{"formula": "TaMo3Se8", "sg": "Imm2", "case": "+1% biaxial strain in the (010) plane, other dimensions held", "xc": "PBE+D3(BJ)", "remark": "doubtful", "DOS within ~0.4 eV of E_F [states/eV per atom]": 0.265}
{"formula": "3C-SiC", "sg": "F-43m", "xc": "GFN1-xTB (tight binding)", "computed lowest direct bandgap [eV]": 3.830, "expt.": "smallest direct gap 5.8 eV (3C, X5v-X1c critical point transition, assigned with band calculation, reflectivity)"}
{"formula": "AsIn₂P", "sg": "P4̄m2", "xc": "GFN1-xTB (tight binding)", "lowest ω_opt(Γ) (< 0 if imaginary) [cm^-1]": 33.27}
{"formula": "InTe", "sg": "P63/mmc", "case": "+1.5% uniaxial strain along [11-20]", "xc": "r²SCAN+rVV10", "strain energy [meV per atom]": 1.197, "uniaxial stress σ (positive in tension) [GPa]": 0.703}
{"formula": "ZnAl2P2I2", "sg": "C2", "case": "+1% biaxial strain in the (001) plane", "xc": "MACE-MPA-0 (machine-learned potential)", "strain energy [meV per atom]": 0.987, "direction-averaged in-plane stress σ_ip (positive for tension) [GPa]": 0.535}
{"formula": "CeMoSi", "sg": "P4/nmm", "xc": "r²SCAN+rVV10", "DOS within ~0.2 eV of E_F [states/eV per atom]": 1.899}
{"formula": "Nb2S3Se", "sg": "P3m1", "xc": "rev-vdW-DF2", "a-axis length [Å]": 3.355, "c-axis length [Å]": 12.35, "ρ [g/cm³]": 4.980, "mean NN distance [Å]": 2.498}
{"formula": "NTa", "sg": "P6₃mc", "xc": "DFT (r2SCAN)", "Θ_D (elastic) [K]": 358.8}
{"formula": "Sn2SSe", "case": "sheet, +1.2% uniaxial strain along a shortest lattice vector", "xc": "DFT-PBE", "mean NN distance [Å]": 2.645, "geometric thickness (center to center of the outermost atoms) [Å]": 2.746, "shortest bond length from S to its first coordination sphere [Å]": 2.586, "largest S–ligand distance in the first coordination shell [Å]": 2.586, "lateral strain ε_lat (in-plane) [%]": -0.614}
{"formula": "NbO₇Y₃", "sg": "Cmmm", "xc": "MS2", "computed electronic band gap [eV]": 2.97}
{"formula": "GeSi", "sg": "Cm", "xc": "DFT-PBEsol", "average volume per atom [Å3/atom]": 21.3}
{"formula": "Mg₂O₁₀Sn₃Ti", "sg": "Cm", "xc": "rigid-ion Morse (force field)", "average volume per atom [Å3/atom]": 12.6}
{"formula": "MoSe₈W₃", "sg": "Pmm2", "xc": "PBE+D3(BJ)", "average volume per atom [Å3/atom]": 19.8}
{"formula": "CoTi", "sg": "R-3m", "xc": "r²SCAN+rVV10", "DOS within ~0.2 eV of E_F [states/eV per atom]": 0.947, "⟨v_F⟩ [10⁵ m/s]": 3.925}
{"formula": "Ba₂O₆PbZr", "sg": "Fm3̄m", "case": "under biaxial strain of +0.75% in the (111) plane", "xc": "DFT-PBEsol", "average volume per atom [Å3/atom]": 15.2}
{"formula": "BFeNiP", "sg": "Pm", "case": "at 2 GPa", "xc": "DFT (LDA)", "DOS within ~0.2 eV of E_F [states/eV per atom]": 0.582}
{"formula": "GeO₆Si₂", "sg": "C222", "xc": "DFT-PBEsol", "a-axis length [Å]": 5.143, "lattice constant b [Å]": 9.047, "c-axis length [Å]": 5.670, "ρ [g/cm³]": 2.830, "mean NN distance [Å]": 1.630}
{"formula": "GeO₈Si₂Zr", "sg": "P1", "xc": "MACE-MPA-0+D3(BJ) (machine-learned potential)", "average volume per atom [Å3/atom]": 15.4}
{"formula": "SeTeW", "case": "atomically thin sheet, biaxial strain ε_∥ = +3%", "xc": "DFT (r2SCAN)", "remark": "doubtful", "electron affinity (EA) [eV]": 3.78}
{"formula": "S₂Se₂TiZr", "sg": "P3m1", "xc": "SevenNet-0+D3(BJ) (machine-learned potential)", "bulk modulus K [GPa]": 46}
{"formula": "GaHgP₂Zn", "sg": "P2/m", "xc": "PET-OMAD-S (machine-learned potential)", "average volume per atom [Å3/atom]": 18.2}
{"formula": "MgMnTi4O8", "sg": "F-43m", "xc": "DFT-PBE", "DOS within ~0.4 eV of E_F [states/eV per atom]": 0.489, "spin polarisation near the Fermi level [%]": -30.63, "largest single-site spin moment (m_max) [μ_B]": 4.382}
{"formula": "SnO2", "sg": "P3221", "xc": "DFT-PBE", "C33 [GPa]": 43.79, "C44 [GPa]": 7.19, "Poisson's ratio (Hill)": 0.315, "polycrystalline P-wave velocity [km s⁻¹]": 2.317, "v_t (polycrystal) [km s⁻¹]": 1.205, "Θ_D (elastic) [K]": 152.2, "expt.": "SnO2 (P42/mnm): Poisson's ratio 0.29 (298 K), longitudinal speed of sound 6.91 km/s (polycrystal, ultrasonic), transverse speed of sound 3.809 km/s (single crystal, Voigt-Reuss-Hill average of ultrasonic elastic constants); SnO2 (rutile, P42/mnm): Debye temperature 563 K"}
{"formula": "Au₂Mn", "sg": "I4/mmm", "case": "at 5 GPa", "xc": "DFT (LDA)", "DOS within ~0.2 eV of E_F [states/eV per atom]": 0.336, "⟨v_F⟩ [10⁵ m/s]": 7.577, "spin polarisation near the Fermi level [%]": -4.14, "largest single-site spin moment (m_max) [μ_B]": 3.754, "expt.": "Au2Mn (tetragonal, I4/mmm) at ambient pressure: ordered moment 3.04 μB (for Mn, 290 K)"}
{"formula": "Hf7ZrN8", "sg": "P-6m2", "xc": "MACE-MPA-0 (machine-learned potential)", "lowest ω_opt(Γ) (< 0 if imaginary) [cm^-1]": 45.96}
{"formula": "AgPd", "sg": "P6̄m2", "xc": "DFT-PBEsol", "DOS at the Fermi level [states/eV per atom]": 0.451, "⟨v_F⟩ [10⁵ m/s]": 7.038}
{"formula": "Mn2RuPtSb2", "sg": "Pmn21", "xc": "optB88-vdW", "DOS within ~0.4 eV of E_F [states/eV per atom]": 0.701, "spin polarisation near the Fermi level [%]": -7.66, "largest single-site spin moment (m_max) [μ_B]": 3.210}
{"formula": "MoS₈W₃", "sg": "P6̄m2", "case": "under +0.75% shear between [11̄00] and [0001]", "xc": "PBE+D3(BJ)", "hole effective mass m_h* harmonically averaged over directions [m₀]": 0.674, "strain energy [meV per atom]": 0.071, "tangential stress [GPa]": 0.165}
{"formula": "Ga₂Li₂Sr", "sg": "I4/mmm", "case": "under biaxial strain of +2% in the (001) plane", "xc": "DFT-PBEsol", "remark": "without LO-TO splitting", "top zone-centre optical mode [cm^-1]": 339}
{"formula": "AsFSr₂", "sg": "P4/mmm", "case": "under biaxial strain of -1% in the (001) plane", "xc": "SevenNet-l3i5 (machine-learned potential)", "average volume per atom [Å3/atom]": 26.1}
{"formula": "GaAlAs2", "sg": "P3m1", "case": "+1.2% biaxial strain in the (0001) plane", "xc": "DFT-PBE", "remark": "without LO-TO splitting", "top zone-centre optical mode [cm^-1]": 353}
{"formula": "B₆Ba₃Ge₂O₁₆", "sg": "P1̄", "xc": "PET-OMAD-S (machine-learned potential)", "average volume per atom [Å3/atom]": 11.8, "expt.": "volume 11.74 Å³/atom (293 K, diffraction)"}